RhRuBr6 in P-31m | r2SCAN+rVV10 | largest local magnetic moment (spin contribution) 0.833 μ_B
hexagonal MoP, uniaxial strain ∥ [0001]: +0.8% | PET-OMAD-S (machine-learned potential) | elastic strain energy 0.766 meV/atom | longitudinal stress in uniaxial tension (+) or compression (−) 2.155 GPa
Ti2S3Se in P3m1 | GFN1-xTB (tight binding) (remark: doubtful: it relaxed to a cell whose proportions differ from the given one's by over 8%) | average volume per atom 17.8 Å3/atom
CuAuTl2O2 in C2/m | PBE+U+D4 (remark: doubtful: it relaxed to a cell whose proportions differ from the given one's by over 8%; without LO-TO splitting) | highest-frequency Γ mode without LO–TO splitting 569 1/cm
wolframite-type TaScO4 in P2/c, under biaxial strain of -1.5% in the (001) plane | GGA-PBEsol | longest Sc bond length in the first coordination shell 2.133 Å | relative change in the (001) interplanar spacing 1.272 %
HfSSe in P3m1, +2% biaxial strain in the (0001) plane, other dimensions held | GW (G₀W₀@PBE) | computed E_gap 1.62 eV
Co2Mo in Fd-3m | GGA-PBEsol (remark: without LO-TO splitting) | highest-frequency Γ mode without LO–TO splitting 416 1/cm
ZnMg in P6_3/mmc | PET-OMAD-S (machine-learned potential) | E_f -0.08 eV per atom; vs experimental value: ZnMg (phase not stated): formation enthalpy = -17.6 kJ/mol
Pb2Au4P3Sb in Cm | GGA-PBEsol | lattice parameter along the a axis 11.61 Å | b-axis length 3.373 Å | unit-cell edge length c 11.64 Å | D_calc 10.33 g/cm3 | nearest-neighbor distance averaged over all atoms 2.431 Å | conventional-cell β 92.32 °
tetragonal ZrOS in P4/nmm | HSE06@PBE | computed E_gap 1.88 eV
SnSi4Ge5 in Cm | GGA-PBE (remark: doubtful) | electron effective mass m* 0.18 m0
ZnCdMgO3 in P3m1, under biaxial strain of +0.5% in the (0001) plane | r²SCAN | computed E_gap 0.45 eV
Ag6NAs in P-6m2 | GGA-PBEsol | E_f 0.55 eV per atom
MgInAlO4 in R3m, at 6 GPa | RPBE | electron effective mass m* 0.33 m0
Al4PAs3 in Cm | GGA-PBE (remark: without LO-TO splitting) | highest-frequency Γ mode without LO–TO splitting 401 1/cm
SnC7 in P-6m2 | PBE+D3(BJ) | average DOS within approximately ±0.2 eV of the Fermi level 0.099 states/eV per atom
AlIn2P3 in Imm2 | GGA-PBEsol (remark: doubtful) | static relative permittivity 12.8
CuPt-ordered AlGaAs2 | GFN1-xTB (tight binding) | average volume per atom 22.8 Å3/atom
Al3LuO6 in R3 | HSEsol | computed Eg^dir 6.638 eV
cubic PbRbBr3 | SevenNet-l3i5 (machine-learned potential) | modulus of rigidity (Hill average) 7.17 GPa | Hill-averaged Young's modulus 19.09 GPa | c11 43.39 GPa | c12 6.58 GPa | c44 3.35 GPa | ν_VRH 0.331
GaAlN2 in P3m1, under biaxial strain of -3% in the (11-20) plane | r²SCAN | lowest optical-branch frequency at the BZ center (negative for an imaginary mode) 188.2 1/cm
CeB6 in Pm-3m | GGA-PBE | lattice parameter along the a axis 4.117 Å | D_calc 4.877 g/cm3 | nearest-neighbor distance averaged over all atoms 1.834 Å | distance from cerium to the closest atom in its first coordination shell 3.024 Å | longest Ce bond length in the first coordination shell 3.024 Å; vs experimental value: a = 4.138 Å (cubic), density = 4.87 g/cm³ (298 K)
zinc-blende GaAs in F-43m | GGA-PBE | average volume per atom 23.8 Å3/atom; vs experimental value: volume = 22.59 Å³/atom (diffraction)
BiAgO2 in Pmc2_1, under biaxial strain of -2% in the (001) plane | HSE06@PBE | computed Eg^dir 1.593 eV